DFT results

| formula | symmetry | system | observed | functional | remark | result |
|---|---|---|---|---|---|---|
| orthorhombic Ir3Cu5 | Cmm2, no. 35 | - | - | GGA-PBEsol | - | density 14.67 g/cm³; mean distance to the nearest neighbour 2.552 Å; lattice constant a 5.223 Å; lattice constant b 7.515 Å; lattice constant c 5.158 Å; mean distance from the Cu site to its 12 nearest neighbours 2.615 Å |
| trigonal CsRbSnF6 | P3m1, no. 156 | +1% biaxial strain in the (10-10) plane | - | PBE0@PBE | - | calculated band gap 8.59 eV |
| monoclinic Nb3W3C2N4 | Cm, no. 8 | - | - | RPBE | doubtful: it includes the strain energy of another functional's geometry | formation energy -0.42 eV/atom |
| tetragonal ZrSnO4 | I-4m2, no. 119 | - | - | GW (G0W0 from PBE) | - | calculated band gap 4.89 eV |
| C | R-3 | - | C (diamond, Fd-3m): transverse speed of sound = 12.8 km/s, Debye temperature = 1860 K | Tersoff (force field) | doubtful | transverse speed of sound in a polycrystal 9.893 km/s; elastic Debye temperature 1836 K |
| monoclinic In3PAsSb | Cm, no. 8 | - | - | PBE+D3(BJ) | - | volume 29.9 Å³/atom |
| trigonal NbSSe | P-3m1, no. 164 | - | - | PBE+D3(BJ) | - | density of states within about 0.2 eV of the Fermi level 0.889 states/eV per atom |
| NbC | P63/mmc | - | NbC (Fm-3m): volume = 11.16 Å³/atom (diffraction) | DFT-LDA | - | volume 10.9 Å³/atom |
| orthorhombic Pb3ZrTi2O9 | Cmmm, no. 65 | at 6 GPa | - | r2SCAN+rVV10 | - | mean electron effective mass 0.72 m_e |
| BaHfGe2O7 | Imma | - | - | GGA-PBEsol | - | volume 11.7 Å³/atom |
| trigonal PtTe2 | P-3m1, no. 164 | -0.5% biaxial strain in the (10-10) plane | - | GGA-PBEsol | without LO-TO splitting | highest zone-center phonon frequency 176 cm-1 |
| tetragonal YInN2 | P4/nmm, no. 129 | on the lattice of ScInN2 | - | PET-OMAD-S (machine-learned potential) | - | bulk modulus 275 GPa |